Compound; Symmetry; System; Functional; Calculated band gap [eV]; measured
monoclinic Al3 Ba1 Pt2 Sr1; Cm, No. 8; -; HSEsol; 0.0; -
monoclinic C5H8Se3; C2/c, No. 15; on the lattice of C5H8Te3; r2SCAN+rVV10; 2.0; -
tetragonal Ge2 Mn2 U1; I4/mmm, No. 139; +2.4% biaxial strain in the (001) plane; hybrid DFT (HSE06); 0.0; unstrained Ge2 Mn2 U1 (I4/mmm): band gap 0 eV (a metal, no gap)
cubic V3 W5; Im-3m, No. 229; -; DFT (r2SCAN); 0.0; -
rhombohedral Al3 Cu4; R3, No. 146; -; AM05; 0.0; Al3 Cu4 (monoclinic): band gap 0 eV (metallic, no gap)
SrZnOTe; P63mc; -; GW (G0W0 from PBEsol); 3.0; -
orthorhombic Al2 Ga1 N4 Y1; Cmmm, No. 65; on the lattice of ScAl2GaN4; hybrid DFT (HSE06); 3.2; -
rhombohedral Pb2 S1 Se3 Zn2; R3m, No. 160; -; LDA+U; 0.5; -